Computed values

| formula | space group | method | bulk elastic modulus [GPa] | expt. |
|---|---|---|---|---|
| hexagonal Ac3AuSiSe7 | P63 | r²SCAN+rVV10 | 57 | - |
| tetragonal KNaSr3Ir8Si8 | I4mm | r2SCAN meta-GGA | 67 | - |
| monoclinic ordered Mg0.8Zn0.2O | C2/c | r²SCAN+rVV10 | 175 | - |
| pyrite-type rhodium dioxide | - | r2SCAN meta-GGA | 286 | - |
| trigonal BiRu2O6 | P-31m | r2SCAN meta-GGA | 145 | - |
| cubic indium(III) nitride (InN) | Pm-3n | r²SCAN+rVV10 | 114 | InN (wurtzite, P63mc): bulk modulus = 139 GPa (X-ray) |
| Ba2Ir2Al | C2/c | r2SCAN meta-GGA | 71 | - |
| orthorhombic La6Rh5 | Amm2 | r2SCAN meta-GGA | 63 | - |
| Pa2UTa3C6 | P63/mcm | r2SCAN meta-GGA | 248 | - |
| tetragonal Sr5Mn5O13 | P4/m | r²SCAN+U | 134 | - |
| monoclinic Ni(HCO3)2 | P21/c | r²SCAN+U | 41 | - |
| triclinic InWMoO4 | P1 | r2SCAN meta-GGA | 48 | - |
| triclinic KHC2O | P1 | r²SCAN+rVV10 | 41 | - |
| LaCuO3 | Pm-3m | r²SCAN+U | 192 | - |
| tetragonal MgTaN2 | I41/amd | r²SCAN+rVV10 | 268 | - |
| orthorhombic Sr3NiCu2 | Cmcm | DFT (PBEsol) | 31 | - |
| La2TiVO6 | P21/c | r²SCAN+U | 165 | - |
| orthorhombic EuSc22HfTe12S24 | Pmm2 | r²SCAN+rVV10 | 55 | - |
| orthorhombic gallium trifluoride (GaF3) | Cmcm | r2SCAN meta-GGA | 48 | GaF3 (R-3c): bulk modulus = 28 GPa (powder, angle-dispersive X-ray diffraction up to 10 GPa) |
| triclinic Cu11Cd6Sn5RuSiTe18Se6 | P1 | r²SCAN+rVV10 | 54 | - |
| double perovskite Ba2YBiO6 | Fm-3m | r²SCAN+rVV10 | 133 | - |
| orthorhombic OsRh2Ir3 | Cmmm | r2SCAN meta-GGA | 352 | - |
| tetragonal W25Re3GeAs | P4mm | r2SCAN meta-GGA | 259 | - |
| hexagonal TbNiP | P63/mmc | r2SCAN meta-GGA | 135 | - |
| orthorhombic LaRuSi2 | Cmcm | r2SCAN meta-GGA | 117 | - |
| HfAuGa | P-6m2 | r2SCAN meta-GGA | 146 | - |
| orthorhombic nickel chromate (NiCrO4) | Cmcm | r2SCAN meta-GGA | 88 | - |
| monoclinic BiInO4 | P2/c | r²SCAN+rVV10 | 149 | - |
| orthorhombic LiZn6AlO8 | Pmn21 | r²SCAN+rVV10 | 138 | - |
| tetragonal CsPt3Ga4 | P4/mmm | r²SCAN+rVV10 | 38 | - |
| Rb3BaSrTaO6 | C2 | r2SCAN meta-GGA | 68 | - |
| rhombohedral ordered GeTe0.25Se0.75 | R-3m | r²SCAN+rVV10 | 31 | GeTe0.25Se0.75 (alloy, P63mc): bulk modulus = 20 GPa (synchrotron powder XRD in a diamond anvil cell) |